| compound | space group | case | theory | remark | result | measured |
|---|---|---|---|---|---|---|
| tetragonal Br6KRbSe | P4/nmm, No. 129 | - | GGA-PBE | - | average electron effective mass 0.41 m_e | - |
| orthorhombic HfN4V3 | Cmmm, No. 65 | on the lattice of HfTi3N4 | GGA-PBEsol | doubtful | average DOS within approximately ±0.2 eV of the Fermi level 0.754 states/eV per atom; spin polarization near the Fermi level 39.47 %; highest spin moment of any atom 0.900 Bohr magnetons | - |
| SiC | P63mc | +0.8% biaxial strain in the (0001) plane | PET-OMAD-S (machine-learned potential) | - | atomic volume 10.5 A^3/atom | unstrained SiC (R3m): volume 10.33 Å³/atom (diffraction) |
| In6SSe5 | - | atomically thin sheet, +2% biaxial strain in its plane | r²SCAN | - | ionization potential (IP) 6.14 eV | - |
| tetragonal MoN3Ti2 | I4/mmm, No. 139 | - | PET-OMAD-S (machine-learned potential) | - | atomic volume 9.5 A^3/atom | - |
| MgCdTe2 | P4/mmm | - | r²SCAN | - | theoretical energy gap 0.00 eV | - |
| orthorhombic BN | Fmm2, No. 42 | -0.75% biaxial strain in the (010) plane | GFN1-xTB (tight binding) | without LO-TO splitting | maximum zone-center phonon frequency (no LO-TO splitting) 1301 1/cm | unstrained BN (hexagonal, AA' stacking, P63/mmc): highest zone-centre phonon 1367 cm⁻¹ (infrared spectroscopy) |
| trigonal CdFMgN | P3m1, No. 156 | +1.5% biaxial strain in the (0001) plane | PET-OMat-S (machine-learned potential) | without LO-TO splitting | maximum zone-center phonon frequency (no LO-TO splitting) 540 1/cm | - |
| orthorhombic Cl3Cs2I3Pb2 | Pmm2, No. 25 | at 0.5 GPa | HSE06@PBE | - | theoretical energy gap 2.35 eV | - |
| zinc-blende HgSe | F-43m | - | PET-OMAD-S (machine-learned potential) | - | atomic volume 28.8 A^3/atom | volume 28.15 Å³/atom (diffraction) |
| tetragonal O6Pb2SnTi | I4mm, No. 107 | - | GGA-PBEsol | doubtful: it includes the strain energy of another functional's geometry | formation energy from the elements -1.88 eV per atom | - |
| tetragonal O2Si | I41/amd, No. 141 | - | GW (G0W0 from PBE) | - | theoretical direct band gap 9.791 eV | O2Si (P42/mnm): optical gap 8.75 eV (single crystal, 290 K, optical absorption threshold) |
| KYSn2O6 | P4/mmm | - | GGA-PBEsol | - | elastic stiffness coefficient c33 322.7 GPa; elastic stiffness coefficient c44 75.17 GPa | - |
| tetragonal Ag2As2Ba | I4/mmm, No. 139 | - | PET-OMAD-S (machine-learned potential) | - | atomic volume 22.7 A^3/atom | volume 23.02 Å³/atom (295 K, diffraction) |
| TiO2-II | Pbcn | - | GGA-PBE | - | longest Ti bond length in the first coordination shell 2.125 angstrom | - |
| tetragonal AlGa2O6Sc | P4/mmm, No. 123 | - | GGA-PBEsol | - | formation energy from the elements -1.57 eV per atom | - |
| monoclinic O4SiTi | C2, No. 5 | +1.5% biaxial strain in the (100) plane | GGA-PBE | - | longest Ti bond length in the first coordination shell 1.828 angstrom | - |
| cubic Co7Ge6Zr4 | Im-3m, No. 229 | - | revPBE | - | average DOS within approximately ±0.4 eV of the Fermi level 0.551 states/eV per atom | - |
| monoclinic GaIn3N4 | Pm, No. 6 | - | DFT-LDA | - | formation energy from the elements -0.32 eV per atom | - |
| orthorhombic AsPRu | Pmn21, No. 31 | - | PET-OMat-S (machine-learned potential) | - | K0 162 GPa | - |
| rhombohedral GaInO6Sc2 | R3, No. 146 | -1% biaxial strain in the (11-20) plane | HSE06+D3(BJ)-ATM | - | theoretical energy gap 5.47 eV | - |
| rhombohedral Hf2InN5Sc2 | R-3m, No. 166 | -1% uniaxial strain along [11-20] | GGA-PBE | - | atomic volume 13.0 A^3/atom | - |
| hexagonal CTi | P63/mmc, No. 194 | - | WC | - | average DOS within approximately ±0.2 eV of the Fermi level 0.134 states/eV per atom | - |
| tetragonal SeZn | P42/mnm, No. 136 | - | GGA-PBEsol | - | elastic stiffness coefficient c33 113.6 GPa; elastic stiffness coefficient c44 21.35 GPa; νH 0.357; polycrystalline longitudinal sound velocity 4.074 km s⁻¹; θD from elastic constants 224.2 K | SeZn (F-43m): Poisson's ratio 0.28 (polycrystal, CVD), longitudinal speed of sound 4.27 km/s (298 K), Debye temperature 276 K |
| monoclinic Lu4O4Se4Zr | C2/m, No. 12 | - | GGA-PBEsol | - | average electron effective mass 0.26 m_e | - |
| Ti2HfCN2 | P3m1 | -1.2% biaxial strain in the (0001) plane | GGA-PBE | - | average DOS within approximately ±0.2 eV of the Fermi level 0.350 states/eV per atom | - |
| hexagonal Ni2Si | - | - | GGA-PBEsol | - | average DOS within approximately ±0.2 eV of the Fermi level 0.578 states/eV per atom | - |
| trigonal AlN6Nb4Zr | P3m1, No. 156 | - | GGA-PBEsol | - | average DOS within approximately ±0.4 eV of the Fermi level 0.366 states/eV per atom | - |
| rhombohedral In5Sn | R32, No. 155 | +2% biaxial strain in the (0001) plane, other dimensions held | GGA-PBEsol | doubtful: the k-mesh, or the interpolation on it, may be too coarse | average DOS within approximately ±0.2 eV of the Fermi level 0.501 states/eV per atom | - |
| Bi2O2ClBr | - | sheet | HSE | - | EA 4.33 eV | - |
| monoclinic Nb2O5 | P2/m, No. 10 | - | DFT-LDA | doubtful: it includes the strain energy of another functional's geometry | formation energy from the elements -3.02 eV per atom | formation enthalpy -454 kcal/mol (high-temperature form, 298 K) |
| hexagonal BiLaPt | P-6m2, No. 187 | at 2 GPa | GGA-PBEsol | - | atomic volume 25.2 A^3/atom | - |